Computed values

Measurements on Te (P3121) find a shear modulus of 16.7 GPa (A8), a Young's modulus of 41.2 GPa (A8), a C11 of 32.7 GPa (single crystal, 295 K, sound velocity), a C12 of 9 GPa (single crystal, 293 K, ultrasonic), a C13 of 24.9 GPa (trigonal, single crystal, 298 K) and a C33 of 72.2 GPa (trigonal, adiabatic). Within PBEsol, trigonal tellurium (remark: doubtful) is found to have a VRH shear modulus G of 24.64 GPa, a VRH Young's modulus of 60.87 GPa, an elastic stiffness c11 of 57.26 GPa, an elastic stiffness c12 of 13.75 GPa, an elastic stiffness c13 of 34.85 GPa and an elastic stiffness c33 of 88.93 GPa. rhombohedral NaSbS3 in R3c was studied in SevenNet-0+D3(BJ) (machine-learned potential), where its volume equals 22.6 Å³/atom. In the lab, Ga2AlN3 (alloy, P63mc) shows a band gap of 4.09 eV (film, photoluminescence peak). trigonal Ga2AlN3 in P3m1 (ordered, space group P3m1, 33% unlike pairs) was studied in GW (G₀W₀@PBEsol), where its calculated energy gap equals 3.78 eV. Within MACE-MPA-0 (machine-learned potential), trigonal Ta4TiNbC2N4 in P3m1 is found to have a lowest zone-center optical phonon frequency (negative if imaginary) of 35.38 cm^-1. Within PET-OMAD-S (machine-learned potential), SbTe in P-3m1 is found to have a volume of 31.0 Å³/atom. Dy4NiAs in P4/mcc was studied in PBE, where its volume equals 24.8 Å³/atom. Within r2SCAN, monoclinic Hf3C2N in C2/m (ε_biax = +0.75% in the (010) plane) is found to have a lattice parameter a of 14.26 angstrom, a b-axis lattice constant of 3.238 angstrom, a c of 6.556 angstrom, a density ρ of 12.93 g/cm3, a mean NN distance of 2.292 angstrom and a smallest first-neighbour distance of hafnium of 2.277 angstrom. Experiment gives ZrO2 (Fm-3m) a band gap of 5.8 eV (cubic fluorite, indirect). cubic zirconium dioxide was studied in PBE0@PBE, where its calculated energy gap equals 6.04 eV.